First-principles data

Compound & Symmetry & Case & measured & Method & Remark & Average volume per atom [Å³/atom] \\
\hline
NiAs-type magnesium monosulfide & - & - & MgS (Fm-3m): volume 17.61 Å³/atom (diffraction) & DFT-LDA & - & 17.0 \\
Al2 Ge1 Mn1 & Cmcm & treated as non-magnetic & - & MS1 & doubtful: it relaxed to a cell whose proportions differ from the given one's by over 8% & 14.2 \\